DFT results

compound, symmetry, theory, remark, result, experimental value
WC, Fm-3m, PET-MAD-S 1.6 (machine-learned potential), -, G_VRH 125.2 GPa; Young's modulus (Voigt–Reuss–Hill average) 334.1 GPa; stiffness matrix element C11 726.1 GPa; stiffness matrix element C12 143.2 GPa; stiffness matrix element C44 65.21 GPa; isotropic Poisson ratio (VRH) 0.335, "WC (P-6m2): Young's modulus = 710 GPa; WC (hexagonal, P-6m2): shear modulus = 282 GPa, Poisson's ratio = 0.22"
t-tellurium, -, PBE+D3(BJ), -, G_VRH 24.03 GPa; Young's modulus (Voigt–Reuss–Hill average) 59.16 GPa; stiffness matrix element C11 55.15 GPa; stiffness matrix element C12 12.24 GPa; stiffness matrix element C13 33.62 GPa; stiffness matrix element C33 87.37 GPa, "shear modulus = 16 GPa (trigonal), Young's modulus = 42 GPa (hexagonal), C11 = 32.7 GPa (trigonal, single crystal, constant electric field), C12 = 8.45 GPa (single crystal), C13 = 24.5 GPa (single crystal), C33 = 71.7 GPa (single crystal)"
HfAl2BaO6, No. 11, MACE-MPA-0 (machine-learned potential), -, G_VRH 27.37 GPa; Young's modulus (Voigt–Reuss–Hill average) 72.71 GPa, -
Fe2Pd3, I4/mmm, EAM (force field), doubtful: it relaxed to a cell whose proportions differ from the given one's by over 8%, G_VRH 33.14 GPa; Young's modulus (Voigt–Reuss–Hill average) 93.35 GPa; stiffness matrix element C11 175.7 GPa; stiffness matrix element C12 163.6 GPa; stiffness matrix element C13 167.8 GPa; stiffness matrix element C33 178.4 GPa, -